Computed values

ZrNbN₂ (zirconium niobium nitride) (C2/m); PET-OMAD-S (machine-learned potential); GH: 140.8 GPa; modulus of elasticity (Hill average): 358.4 GPa; maximum zone-centre vibrational frequency of the computational cell: 648.0 cm^-1; Poisson's ratio (Hill): 0.272; vL (polycrystal): 7.514 km s⁻¹; vt (polycrystal): 4.203 km s⁻¹
VTe₂ (vanadium telluride), freestanding sheet; hybrid DFT (HSE06); electron affinity (EA): 4.60 eV
ordered Sc₀.₅Al₀.₅BN₂ (P3m1), 1 + 1 superlattice; DFT (PBE); computed Eg: 1.94 eV
GeSb₂S₄, freestanding sheet, two layers, turned 180°, S over Sb; rev-vdW-DF2; unit-cell edge length a: 3.849 Å; mean nearest-neighbor separation: 2.657 Å; thickness between the outermost atoms: 22.79 Å; center-to-center interlayer distance: 12.77 Å
ordered W₀.₅Mo₀.₅SeS (P6̄m2), 4 + 4 superlattice; PET-OMat-S+D3(BJ) (machine-learned potential); volume: 18.7 Å3/atom
ordered GaSb₀.₅As₀.₅ (Pmn2₁), 4 + 4 superlattice; PET-OMAD-S (machine-learned potential); volume: 25.5 Å3/atom
InGaSe2, sheet; r2SCAN+D3(BJ) (remark: doubtful); IP: 6.35 eV
In3PSb2 (P3m1); DFT (PBEsol); formation energy from the elements: -0.07 eV per atom
InSe (indium selenide), freestanding sheet, two layers, turned 180°, Se over a hollow; hybrid DFT (HSE06); IP: 6.01 eV
ordered Hf₂.₅Ti₂.₅Nb (Pm), 1 + 1 superlattice; DFT (PBE); volume: 19.6 Å3/atom
ordered NbMo₀.₅W₀.₅SSe₃ (Pmm2), 1 + 1 superlattice; rVV10; near-Fermi-level density of states (DOS, window half-width ≈ 0.4 eV): 0.468 states/eV per atom
NaAgO (sodium silver oxide) (P4/mmm), 2 + 2 superlattice; DFT (PBEsol); volume: 14.6 Å3/atom [experimental value: NaAgO (I-4m2): volume = 17.37 Å³/atom (diffraction)]
ordered Hf₀.₅Zr₀.₅SnS₃Se (P3m1), 2 + 2 superlattice; HSE06@PBE; computed Eg: 1.21 eV
CoO₂ (cobalt oxide), freestanding sheet, two layers, parallel, O over O; r2SCAN+rVV10; total magnetic moment per atom: 0.33 μB per atom
SiSe₂ (I4̄2d); PET-OMat-S (machine-learned potential); formation energy from the elements: -0.42 eV per atom [experimental value: SiSe2 (Ibam): formation enthalpy = -180 kJ/mol (298 K, thermochemical tables)]
Co₆NiPd intermetallic (Pmm2), 1 + 1 superlattice; r2SCAN+rVV10; near-Fermi-level density of states (DOS, window half-width ≈ 0.4 eV): 0.825 states/eV per atom; electron spin polarization in an energy window around EF: -69.15 %; max. atomic spin moment ms: 1.893 μ_B
ZnSnO2 (P4/nmm), 2 + 2 superlattice; PBE+D3(BJ); volume: 14.8 Å3/atom
GaSe, sheet; r2SCAN+D3(BJ); unit-cell edge length a: 3.752 Å; mean nearest-neighbor separation: 2.446 Å; thickness between the outermost atoms: 4.755 Å
Sb₂Se₂Te, freestanding sheet, two layers, turned 180°, Se over Se; DFT (LDA) (remark: doubtful); IP: 4.74 eV
MnCo2Ni (P3m1); SevenNet-0 (machine-learned potential); elastic constant C44: 77.31 GPa; maximum zone-centre vibrational frequency of the computational cell: 306.9 cm^-1; Poisson's ratio (Hill): 0.347; vL (polycrystal): 6.238 km s⁻¹; vt (polycrystal): 3.017 km s⁻¹; ΘD (elastic): 459.8 K
Mg2ZnCdHg2Te6 (Pmm2), 1 + 1 superlattice; DFT (r2SCAN); mean nearest-neighbour (NN) distance of zinc for a coordination number of 4: 2.693 Å
YCu₂SiGe (I4mm); SevenNet-l3i5 (machine-learned potential); formation energy from the elements: -0.56 eV per atom
ordered Mg₀.₅Cd₀.₅SiAsP (P4̄), 2 + 2 superlattice; DFT (LDA) (remark: doubtful: it includes the strain energy of another functional's geometry); formation energy from the elements: -0.24 eV per atom
MoSe₂ (molybdenum selenide), freestanding sheet, two layers, turned 180°, Se over a hollow; DFT (LDA); IP: 5.38 eV